DFT results

[r2SCAN] tetragonal InCuCd2S4 [I-42m] (remark: without LO-TO splitting): highest Γ-point phonon frequency = 306 1/cm
[HSE06] Fr2Tl2I3Br [Pm], +2% uniaxial strain along [001] (remark: without LO-TO splitting): highest Γ-point phonon frequency = 69 1/cm
[PBEsol] rhombohedral MnTlF6 [R-3], keeping the TlCoF6 lattice (remark: without LO-TO splitting): highest Γ-point phonon frequency = 561 1/cm
[PBEsol] tetragonal NbAlO4 [I-4m2], initially of Imm2 symmetry (remark: without LO-TO splitting): highest Γ-point phonon frequency = 695 1/cm
[PET-OMAD-S (machine-learned potential)] alpha-MgSO4, P = 7.5 GPa (remark: without LO-TO splitting): highest Γ-point phonon frequency = 1274 1/cm [measured: MgSO4 (Pnma) at ambient pressure: highest zone-centre phonon = 1256 cm⁻¹ (powder, Raman spectroscopy)]
[r2SCAN] tetragonal Ga4Ti2Lu [I4/mmm], ε_[001] = +3.6%, uniaxial (remark: without LO-TO splitting): highest Γ-point phonon frequency = 288 1/cm
[r²SCAN+D3(BJ)] hexagonal La2O3 (remark: without LO-TO splitting): highest Γ-point phonon frequency = 445 1/cm [measured: highest zone-centre phonon = 408 cm⁻¹ (single crystal, Raman spectroscopy)]
[r2SCAN] hexagonal CdTe, biaxially strained by +1% in the (11-20) plane (remark: without LO-TO splitting): highest Γ-point phonon frequency = 138 1/cm [measured: unstrained CdTe (F-43m): highest zone-centre phonon = 141 cm⁻¹ (Raman scattering)]
[PET-OMat-S (machine-learned potential)] orthorhombic AlZn2Au3 [Cmmm], P = 7.5 GPa (remark: without LO-TO splitting): highest Γ-point phonon frequency = 268 1/cm
[rev-vdW-DF2] orthorhombic HfCdAg2S2Te2 [Fmm2] (remark: without LO-TO splitting): highest Γ-point phonon frequency = 333 1/cm
[PBEsol] cubic SnCoTa [F-43m], keeping the VCoSn lattice (remark: without LO-TO splitting): highest Γ-point phonon frequency = 304 1/cm
[PBEsol] rhombohedral Cd3Ba2Ge [R-3m] (remark: without LO-TO splitting): highest Γ-point phonon frequency = 145 1/cm